DFT-r2SCAN gives Cl6GeRbSc (space group P312) an average volume per atom of 31.5 Å3/atom.
HSE06+D3(BJ) predicts that rhombohedral TiNBr (space group R$\bar{3}$m, rhombohedral) has an average volume per atom of 15.4 Å3/atom. In experiments on TiNBr (Pmmn), the volume is 18.26 Å³/atom (diffraction).
MACE-MPA-0 (machine-learned potential) predicts that pyrochlore Lu$_{2}$Ti$_{2}$O$_{7}$ (space group Fd$\bar{3}$m, cubic) has an average volume per atom of 11.5 Å3/atom.
PET-MAD-S 1.6 (machine-learned potential) predicts that rhombohedral AlB$_{3}$As$_{4}$ (space group R3m, rhombohedral) has an average volume per atom of 15.8 Å3/atom.
DFT-PBEsol gives monoclinic Mg$_{6}$Ga$_{3}$Si$_{2}$Ge (space group C2, monoclinic) (biaxially strained by -1.6% in the (001) plane) an average volume per atom of 18.8 Å3/atom.
B1WC gives K2CuAs (space group Cmcm) an average volume per atom of 27.2 Å3/atom.
r2SCAN+SOC predicts that orthorhombic K$_{2}$AgSb (space group Cmcm, orthorhombic) (-1.5% axial strain in the [100] direction) has an average volume per atom of 33.8 Å3/atom. Experimentally, unstrained K2AgSb (C2221) has a volume of 33.97 Å³/atom (diffraction).
r2SCAN+SOC predicts that ZrTiGe (space group P4/nmm) has an average volume per atom of 18.1 Å3/atom.